Task: estimate the PBE+D3(BJ) result for monoclinic ordered W0.5Mo0.5S2 (Pm).
Answer: lowest q = 0 optical phonon frequency ν_opt (minus sign if imaginary) 148.9 cm-1, average ε∞ 12.40 and orientationally averaged refractive index in the long-wavelength limit 3.521

Task: estimate the r²SCAN result for W3MoGeSi7 (Cm).
Answer: atomic volume 13.6 Å^3/atom

Q: What does MACE-MPA-0 (machine-learned potential) give for tetragonal Pb2BiNbO6 (P4/mmm) (remark: without LO-TO splitting)?
A: The maximum zone-center phonon frequency (no LO-TO splitting) is 690 cm-1.

Task: estimate the GGA-PBEsol result for antiperovskite Ni3CdN.
Answer: near-Fermi-level density of states (DOS, window half-width ≈ 0.2 eV) 0.635 states/eV per atom

When CdTe (F-43m) is measured, the volume is 34.01 Å³/atom (diffraction).
Q: What does SevenNet-0 (machine-learned potential) give for B1 CdTe?
A: The atomic volume is 29.0 Å^3/atom.

Q: What does LDA give for ScSb3Te6 (R3m) (remark: doubtful: the gap is so narrow that the bands may be inverted)?
A: The average electron effective mass is 0.61 m₀.

Q: What does GFN1-xTB (tight binding) give for wurtzite AlP?
A: The atomic volume is 21.5 Å^3/atom.

Q: What does PBE+D3(BJ) give for In3GaSe3S (P3m1) (+1.6% biaxial strain in the (0001) plane)?
A: The cell length a is 3.989 Å, the unit-cell edge length c is 16.11 Å, the ρ_calc is 5.108 g/cm³, the mean nearest-neighbour distance is 2.602 Å, the shortest S–neighbor distance in the first coordination shell is 2.560 Å and the longest S bond length in the first coordination shell is 2.560 Å.

Task: estimate the PBE+D3(BJ) result for trigonal Nb2O3Se (P3m1) (-3% biaxial strain in the (0001) plane).
Answer: atomic volume 13.5 Å^3/atom

Task: estimate the GGA-PBEsol result for rhombohedral Mn2S3 (R-3c) (remark: not the ground state).
Answer: calculated band gap 0.00 eV

Q: What does GGA-PBE give for orthorhombic ScTaO4 (Pbcn)?
A: The atomic volume is 11.8 Å^3/atom.

Q: What does GGA-PBEsol give for orthorhombic Ti3VO8 (C222) (-2% uniaxial strain along [100])?
A: The cell length a is 5.224 Å, the unit-cell edge length b is 9.554 Å, the unit-cell edge length c is 5.378 Å, the ρ_calc is 3.990 g/cm³, the mean nearest-neighbour distance is 1.912 Å and the shortest V–neighbor distance in the first coordination shell is 1.895 Å.

Q: What does r2SCAN+D3(BJ) give for half-Heusler LiZnP?
A: The hole eff. mass (directional harmonic avg.) is 0.246 m₀, the Voigt–Reuss–Hill shear modulus is 60.10 GPa, the VRH Young's modulus is 141.4 GPa, the C11 is 143.8 GPa and the C12 is 37.52 GPa.

Q: What does r²SCAN give for tetragonal Pb2HfSnO6 (P4/mmm) (at 10 GPa)?
A: The calculated band gap is 3.06 eV.

Task: estimate the optB88-vdW result for Ge2Si3C3Sn2 (R3m).
Answer: near-Fermi-level density of states (DOS, window half-width ≈ 0.2 eV) 0.168 states/eV per atom

Q: What does PBE+D3(BJ) give for Al2SeS (P-6m2) (+2.25% biaxial strain in the (0001) plane)?
A: The lowest q = 0 optical phonon frequency ν_opt (minus sign if imaginary) is 27.61 cm-1 and the average ε∞ is 6.290.

Q: What does LDA give for hexagonal WC (P-6m2) (+1.5% biaxial strain in the (0001) plane)?
A: The near-Fermi-level density of states (DOS, window half-width ≈ 0.2 eV) is 0.164 states/eV per atom and the mean magnitude of the group velocity on the Fermi surface is 5.049 10⁵ m/s.

Task: estimate the rev-vdW-DF2 result for hexagonal ZnSiN2 (P-6m2) (at 2 GPa).
Answer: cell length a 3.170 Å, unit-cell edge length c 5.389 Å, ρ_calc 4.301 g/cm³, mean nearest-neighbour distance 1.830 Å, shortest Si–neighbor distance in the first coordination shell 1.830 Å and longest Si bond length in the first coordination shell 1.830 Å

Q: What does GGA-PBEsol give for vacancy-ordered double perovskite Cs2SnCl6 (Fm-3m) (-2% biaxial strain in the (001) plane)?
A: The lowest q = 0 optical phonon frequency ν_opt (minus sign if imaginary) is 50.56 cm-1.

Task: estimate the MACE-MPA-0 (machine-learned potential) result for rhombohedral Hf2Zr2SnSe10 (R-3m) (remark: doubtful: it relaxed to a cell whose proportions differ from the given one's by over 8%).
Answer: ΔEf -0.90 eV per atom

Q: What does GGA-PBEsol give for tetragonal PdAgCu2 (P4/mmm) (+1.5% biaxial strain in the (001) plane)?
A: The atomic volume is 13.5 Å^3/atom.

Q: What does PET-OMat-S (machine-learned potential) give for monoclinic Ba3Pb3Ta4S16 (C2/m) (remark: without LO-TO splitting)?
A: The maximum zone-center phonon frequency (no LO-TO splitting) is 457 cm-1.

Task: estimate the GGA-PBE result for orthorhombic RhGe (Pnma) (+2.4% uniaxial strain along [100]).
Answer: near-Fermi-level density of states (DOS, window half-width ≈ 0.2 eV) 0.461 states/eV per atom

Q: What does r2SCAN0 give for orthorhombic CaMg3H8 (Immm) (at 4.5 GPa)?
A: The calculated minimum direct band gap is 5.540 eV.